Simulation summary

We ran PBEsol on trigonal SiSe<sub>2</sub> (silicon diselenide) (P3<sub>1</sub>21) and found that its V/N is 24.7 Å³/atom. As measured, SiSe2 (Ibam) has a volume of 28.25 Å³/atom (diffraction).

We ran PBEsol on cubic Nb<sub>2</sub>SrBaO<sub>6</sub> (Fm-3m) and found that its V/N is 13.3 Å³/atom.

When cubic AgAu (Pm-3m) is calculated with EAM (force field), the V/N is 17.2 Å³/atom.

We ran PBEsol on trigonal Hg<sub>3</sub>MgSe<sub>2</sub>Te<sub>2</sub> (P3m1) and found that its V/N is 31.3 Å³/atom.

We ran SevenNet-l3i5 (machine-learned potential) on cubic SnReNi<sub>2</sub> (Fm-3m) and found that its V/N is 14.1 Å³/atom.

We ran vdW-DF-cx on cubic NbCsSe<sub>3</sub> (Pm-3m) and found that its V/N is 27.2 Å³/atom.

We ran r2SCAN on trigonal Ga<sub>2</sub>InPAs<sub>2</sub> (P3m1) (+3% uniaxial deformation along [11-20]) and found that its V/N is 24.1 Å³/atom.

We ran Stillinger-Weber (force field) on Zn2Hg2Se3Te (Pm) and found that its V/N is 26.6 Å³/atom.